{"formula": "RbH3Cu2S2O10", "sg": "C2/m", "case": "on the lattice of KH3Cu2S2O10", "xc": "r2SCAN", "remark": "doubtful", "conduction-band effective mass [m_0]": 8.86}
{"formula": "TlCaSbCl6", "sg": "P312, No. 149", "case": "cell parameters taken from CsCaSbCl6", "xc": "MS2", "conduction-band effective mass [m_0]": 1.31}
{"formula": "Ca4PbBi2O2", "sg": "Pmm2, No. 25", "xc": "AM05", "conduction-band effective mass [m_0]": 0.22}
{"formula": "TlRbLi2TeSe", "sg": "Pm", "case": "+3% biaxial strain in the (001) plane, other dimensions held", "xc": "PBEsol", "conduction-band effective mass [m_0]": 0.40}
{"formula": "C4Cl4S3", "sg": "P-1, No. 2", "case": "at p = 1 GPa", "xc": "r²SCAN+D3(BJ)", "remark": "doubtful", "conduction-band effective mass [m_0]": 1.83}
{"formula": "NaFeAlH6", "sg": "P312, No. 149", "case": "(0001)-plane biaxial strain: +0.75%", "xc": "WC", "conduction-band effective mass [m_0]": 1.13}
{"formula": "Pb3MgS4", "sg": "P4/mmm", "case": "+3% biaxial strain in the (001) plane", "xc": "optB86b-vdW", "conduction-band effective mass [m_0]": 0.17}
{"formula": "CaAt2", "sg": "P-3m1, No. 164", "case": "(0001)-plane biaxial strain: +2%", "xc": "LDA (VWN)", "conduction-band effective mass [m_0]": 0.20}
{"formula": "Cu4Al2InBS8", "sg": "C2, No. 5", "case": "+1% (001) biaxial strain, out-of-plane dimension fixed", "xc": "TM", "conduction-band effective mass [m_0]": 0.22}
{"formula": "SrNb2S6", "sg": "P-31m, No. 162", "xc": "LDA", "conduction-band effective mass [m_0]": 0.80}
{"formula": "PN9", "sg": "R-3, No. 148", "xc": "r²SCAN+D3(BJ)", "conduction-band effective mass [m_0]": 1.96}
{"formula": "MoSe2", "sg": "P-6m2", "case": "at 1 GPa", "measured": "MoSe2 (1H monolayer, P63/mmc): electron mass 0.8 m_e (monolayer, temperature dependence of Shubnikov-de Haas oscillation amplitude)", "xc": "HSE06+D3", "conduction-band effective mass [m_0]": 0.52}
{"formula": "ScSiSe3", "sg": "P-31m", "xc": "rVV10", "remark": "doubtful", "conduction-band effective mass [m_0]": 0.94}
{"formula": "6H-ZnS", "sg": "P63mc", "case": "-3% uniaxial strain along [11-20]", "measured": "unstrained ZnS (F-43m): electron mass 0.2 m_e (infrared cyclotron resonance in pulsed fields)", "xc": "HSE06", "conduction-band effective mass [m_0]": 0.20}
{"formula": "YTaN2O", "sg": "Fmmm, No. 69", "xc": "r2SCAN", "remark": "doubtful", "conduction-band effective mass [m_0]": 0.43}
{"formula": "As2S2Se", "sg": "R-3m, No. 166", "case": "+1.5% (0001) biaxial strain, out-of-plane dimension fixed", "xc": "rev-vdW-DF2", "conduction-band effective mass [m_0]": 0.16}
{"formula": "CsNbI5Cl", "sg": "P1, No. 1", "xc": "PBEsol", "remark": "doubtful", "conduction-band effective mass [m_0]": 1.01}
{"formula": "CaY2ZrO6", "sg": "R3, No. 146", "xc": "LAK", "conduction-band effective mass [m_0]": 0.78}
{"formula": "HgI", "sg": "I4/mmm, No. 139", "case": "at p = 0.5 GPa", "xc": "BEEF-vdW", "conduction-band effective mass [m_0]": 0.21}
{"formula": "TlVF8", "sg": "Amm2, No. 38", "case": "uniaxially strained by -1% along [001]", "xc": "PBEsol", "conduction-band effective mass [m_0]": 0.50}
{"formula": "ordered Sn0.5Ge0.5O2", "sg": "P21/c, No. 14", "xc": "SCAN", "conduction-band effective mass [m_0]": 0.22}
{"formula": "Ge2H6O2S", "sg": "Cmcm", "case": "-2.25% uniaxial strain along [010], other dimensions held", "xc": "TPSS", "conduction-band effective mass [m_0]": 0.81}
{"formula": "CsTlF2", "sg": "Amm2, No. 38", "xc": "LDA", "conduction-band effective mass [m_0]": 0.44}
{"formula": "CCl3F3Si", "sg": "C2/m, No. 12", "case": "at p = 2 GPa", "xc": "r²SCAN+D4", "conduction-band effective mass [m_0]": 1.67}